DFT results

When B2NP (P-4m2) is calculated with DFT-PBEsol, the hole mass (harmonic mean over directions) is 0.299 m_e, the shear modulus (Hill average) is 211.0 GPa, the Young's modulus (Hill average) is 488.1 GPa, the elastic constant C11 is 522.1 GPa and the elastic constant C12 is 54.90 GPa.
When Zn5Se2Te3 (I-4m2, No. 119) is calculated with hybrid DFT (HSE06), the bulk modulus is 53 GPa.
We ran DFT (r2SCAN) on CsRbKAt3 (C2/m, No. 12) and found that its electron effective mass is 0.29 electron masses.
We ran hybrid DFT (HSE06) on Nb2Ni3Co (R-3m, No. 166) (at a pressure of 10 GPa) and found that its calculated band gap is 0.00 eV.
When Nb3VAu4Al4 (C2/m, No. 12) is calculated with PBEsol+DMFT, the largest lasting moment of a d shell in the paramagnet is 2.540 μB and the largest instantaneous moment of a d shell is 2.943 μB.
We ran hybrid DFT (HSE06) on FeAl3 (P4_2/mnm, No. 136) and found that its calculated band gap is 0.66 eV.
When MnCuZn6 (P4/mmm) (+2% biaxial strain in the (001) plane, other dimensions held) is calculated with r2SCAN+rVV10, the magnetic moment is 0.43 μB per atom.
We ran DFT-PBEsol on CdZn4SSe4 (R3m, No. 160) (remark: without LO-TO splitting) and found that its highest zone-center phonon is 314 cm⁻¹.
When LiCuS (P-6m2) is calculated with DFT-PBEsol (remark: without LO-TO splitting), the highest zone-center phonon is 314 cm⁻¹.
We ran AM05 on ScSeF (P63/mmc) (on the lattice of YSeF) and found that its calculated band gap is 1.25 eV.
We ran PET-OMAD-S (machine-learned potential) on LuAu4 (I4/mmm, No. 139) (remark: without LO-TO splitting) and found that its highest zone-center phonon is 180 cm⁻¹.
We ran r2SCAN+D3(BJ) on Mg2TiO4 (C2/m, No. 12) (lattice fixed to that of Mg2HfO4) and found that its calculated smallest direct gap is 2.960 eV.
When TiCoAg (I4mm) is calculated with DFT-PBEsol, the density of states within about 0.2 eV of the Fermi level is 0.642 states/eV per atom, the mean Fermi velocity is 2.535 10⁵ m/s, the shear modulus (Hill average) is 38.54 GPa, the Young's modulus (Hill average) is 106.8 GPa, the elastic constant C11 is 187.1 GPa and the elastic constant C12 is 176.2 GPa.
We ran vdW-DF-C09 on AlN (Fm-3m) (-1.5% biaxial strain in the (111) plane) and found that its volume is 8.2 Å³ per atom. Experimentally, unstrained AlN (P63mc) has a volume of 10.43 Å³/atom (diffraction).
We ran DFT (r2SCAN) on LuMo5 (P4/mmm, No. 123) (uniaxial strain ∥ [100]: +1%) and found that its lattice constant c is 10.04 Å, its density is 10.63 g/cm³, its mean distance to the nearest neighbour is 2.751 Å, its shortest distance from Mo to its first shell of neighbours is 2.688 Å, its longest distance from Mo to its first shell of neighbours is 3.212 Å and its mean transverse strain is -0.260 %.
We ran DFT-PBEsol on ZnIn6SnN8 (P-42m, No. 111) (remark: doubtful) and found that its mean lattice thermal conductivity at 300 K is 48.92 W/(m K), its lattice thermal conductivity across the c axis at 300 K is 50.26 W/(m K), its lattice thermal conductivity along the c axis at 300 K is 46.25 W/(m K) and its mean lattice thermal conductivity at 300 K with a single isotope of each element is 50.75 W/(m K).